DFT results

## Pb3C2Ge (space group P3m1, No. 156)
r²SCAN results
mass density: 8.702 g/cm^3
mean distance to the closest neighbouring atom: 2.374 angstrom
cell parameter a: 3.956 angstrom
c lattice constant: 10.11 angstrom
mean first-shell distance ⟨R⟩ for the Pb site: 2.365 angstrom

## PtAgSn2 (space group P-3m1, No. 164)
GGA-PBE results
average volume per atom: 22.5 Å3/atom

## delta1-MoN
GGA-PBEsol results
remark: doubtful: it includes the strain energy of another functional's geometry
E − E(P63mc): 99.91 meV per atom

## MgSiP2 (space group Pna21)
GGA-PBEsol results
computed energy band gap: 1.73 eV
lab value: MgSiP2 (chalcopyrite, I-42d): band gap = 2.34 eV (UV-vis-NIR transmittance)